Simulation summary

| Crystal | Symmetry | System | Theory | Remark | Result | observed |
|---|---|---|---|---|---|---|
| monoclinic ZnCaP | C2/m | +3% [010] uniaxial strain, lateral dimensions fixed | HSE12s | - | computed smallest direct gap 1.211 eV; energy relative to the unstrained cell 6.184 meV/atom; uniaxial stress, positive in tension 2.931 GPa | - |
| monoclinic CsH2P | Cm | - | DFT-HSE06 | - | computed smallest direct gap 2.959 eV | - |
| 3R-MoSSe | R3m | at 4 GPa | vdW-DF2 | - | computed smallest direct gap 1.651 eV | - |
| trigonal BiYCsH | P3m1 | fixed CsInBiH cell | SCAN0 | - | computed smallest direct gap 3.146 eV | - |
| CsH2N | P21/m | - | DFT-HSE06 | - | computed smallest direct gap 3.341 eV | - |
| tetragonal Al2GaAs3 | I-4m2 | (110) plane strained biaxially by +1.2% | DFT-HSE06 | - | computed smallest direct gap 2.052 eV | - |
| tetragonal GaInB2N4 | I-42m | +1.6% [001] uniaxial strain, lateral dimensions fixed | DFT (LDA) | - | computed smallest direct gap 1.873 eV | - |
| Mg3ZnO4 | Pmmm | -2% uniaxial strain along [010] | DD-RSH-CAM | - | computed smallest direct gap 7.212 eV | - |
| tetragonal ZnMg2N2 | I4/mmm | uniaxial [100] strain of -2% | TM | doubtful: the gap is so narrow that the bands may be crossed or inverted | computed smallest direct gap 0.152 eV | - |
| trigonal AlSc2N3 | P-3m1 | - | GW (G0W0@HSE06) | - | computed smallest direct gap 3.388 eV | - |
| orthorhombic gallium(III) sulfide (Ga2S3) | Imm2 | - | evGW0@r²SCAN | - | computed smallest direct gap 3.360 eV | Ga2S3 (monoclinic, Cc): band gap = 3.05 eV (single crystal, 300 K, thermoreflectance) |
| Rb2Na2SeTe | P4mm | - | DFT-HSE06 | - | computed smallest direct gap 2.722 eV | - |
| alpha-PbO2-type SnO2 | Pbcn | +2.4% biaxial strain in the (001) plane | HSE12 | - | computed smallest direct gap 3.339 eV | SnO2 (Pbcn): band gap = 3.74 eV (film, optical transmission) |
| CsKS | R-3m | on the lattice of CsKSe | DFT-HSE06 | - | computed smallest direct gap 2.932 eV | - |
| trigonal Zn7HgS6Se2 | P3m1 | - | DFT-PBEsol | - | computed smallest direct gap 0.971 eV | - |
| tetragonal Zn2MgO3 | I-4m2 | - | DFT-PBEsol | - | computed smallest direct gap 1.373 eV | Zn2MgO3 (alloy, P63mc): band gap = 3.99 eV (film, optical transmission) |